First-principles data

Compound & Symmetry & Case & Method & Remark & Result & expt. \\
\hline
bct In & - & under biaxial strain of -1.5% in the (100) plane & r2SCAN & - & DOS within ~0.2 eV of EF 0.389 states/eV per atom; ⟨vF⟩ 16.86 10⁵ m/s; direction-averaged ωp 10.80 eV; directionally averaged resistivity–mean free path product 7.301 10⁻¹⁶ Ω m²; mean biaxial stress (tension positive) -0.988 GPa & unstrained In (I4/mmm): plasma energy 10.9 eV (unrestricted Drude plus two-Lorentz fit) \\
AgTeF₆ & Fm-3m, cubic & under biaxial strain of +0.8% in the (111) plane & HISS & - & DOS within ~0.2 eV of EF 0.239 states/eV per atom; energy relative to the unstrained structure 0.106 meV/atom; mean biaxial stress (tension positive) 0.093 GPa & - \\
ZrNbSi & Ima2 & on the lattice of ZrWSi & HSE06 & - & DOS within ~0.2 eV of EF 0.486 states/eV per atom & - \\
intermetallic MgTi₂Cu₃ & P4/mmm, tetragonal & - & LDA & - & DOS within ~0.2 eV of EF 1.049 states/eV per atom; spin polarization near the Fermi level -2.57 %; maximum atom-resolved spin moment 0.313 μ_B & - \\
VP & P-6m2 & - & MS2 & - & DOS within ~0.2 eV of EF 0.295 states/eV per atom; ⟨vF⟩ 2.725 10⁵ m/s; energy relative to the NiAs-type phase 26.82 meV/atom & - \\
Fe4Co5 & I4/mmm & - & HSE06 & doubtful: it relaxed to a cell whose proportions differ from the given one's by over 8% & DOS within ~0.2 eV of EF 0.267 states/eV per atom; spin polarization near the Fermi level -15.76 %; maximum atom-resolved spin moment 3.246 μ_B & - \\
Ge₂N₂S & I4/mmm, tetragonal & - & r2SCAN & - & DOS within ~0.2 eV of EF 0.300 states/eV per atom & - \\
TaTiGe & P-62m & - & BLYP & doubtful: the average over energy may be far from the value at the Fermi level itself, and can even change the other way & DOS within ~0.2 eV of EF 0.801 states/eV per atom & - \\
intermetallic TaWAl & Fmm2, orthorhombic & - & HSE06 & - & DOS within ~0.2 eV of EF 0.278 states/eV per atom & - \\
ZrTe2 & R-3m & +1.2% uniaxial strain along [11-20] & r²SCAN+rVV10 & - & DOS within ~0.2 eV of EF 0.203 states/eV per atom; ⟨vF⟩ 4.246 10⁵ m/s & - \\
InGa₂PSb₂ & P3m1, trigonal & under 2 GPa pressure & PBEsol & - & DOS within ~0.2 eV of EF 0.090 states/eV per atom & - \\
CaGeN & P4/nmm, tetragonal & - & mTASK & - & DOS within ~0.2 eV of EF 0.153 states/eV per atom & - \\
intermetallic Eu₄Pt & P2/m, monoclinic & - & PBEsol & - & DOS within ~0.2 eV of EF 2.106 states/eV per atom; spin polarization near the Fermi level 75.74 %; modulus of rigidity (Hill average) 9.87 GPa; Hill-averaged Young's modulus 25.44 GPa; maximum atom-resolved spin moment 6.863 μ_B; νH 0.289 & - \\
yttrium cadmium silicide (YCdSi) & P-62m, hexagonal & - & r2SCAN & - & DOS within ~0.2 eV of EF 0.728 states/eV per atom & - \\
In₃GaNAs₃ & P3m1, trigonal & - & PBEsol & - & DOS within ~0.2 eV of EF 0.115 states/eV per atom; modulus of rigidity (Hill average) 27.58 GPa; Hill-averaged Young's modulus 72.73 GPa; C11 100.5 GPa; C12 50.63 GPa; C13 41.73 GPa & - \\
intermetallic ZrCu₂In & Fm-3m, cubic & under 6 GPa pressure & LDA & - & DOS within ~0.2 eV of EF 0.306 states/eV per atom; ⟨vF⟩ 7.242 10⁵ m/s & - \\
barium iridium arsenide (BaIr₂As₂) & I4/mmm, tetragonal & - & HSE06 & - & DOS within ~0.2 eV of EF 0.443 states/eV per atom & - \\
tungsten phosphide (W₂P₃) & P-6m2, hexagonal & - & GW (G₀W₀@PBEsol) & - & DOS within ~0.2 eV of EF 0.228 states/eV per atom & - \\
intermetallic Ta₃Mn & Cmmm, orthorhombic & - & LDA & - & DOS within ~0.2 eV of EF 0.913 states/eV per atom; ⟨vF⟩ 4.201 10⁵ m/s & - \\
intermetallic Hf₆PtAl₂ & P-62m, hexagonal & under biaxial strain of -3% in the (11-20) plane & optB86b-vdW & - & DOS within ~0.2 eV of EF 0.839 states/eV per atom & - \\
SnGe₆Si & R3m, rhombohedral & - & GAM & - & DOS within ~0.2 eV of EF 0.027 states/eV per atom & - \\
intermetallic LaAuNiZn & R3m, rhombohedral & - & TM & - & DOS within ~0.2 eV of EF 0.581 states/eV per atom; ⟨vF⟩ 4.681 10⁵ m/s & - \\
Ti2SiN & P63/mmc & - & HSE06 & - & DOS within ~0.2 eV of EF 0.266 states/eV per atom & - \\
β-WB & - & uniaxially strained by -2.4% along [010] & r2SCAN & - & DOS within ~0.2 eV of EF 0.359 states/eV per atom; ⟨vF⟩ 7.162 10⁵ m/s; energy relative to the unstrained structure 8.367 meV/atom; σ_uniaxial (tensile > 0) -11.21 GPa & - \\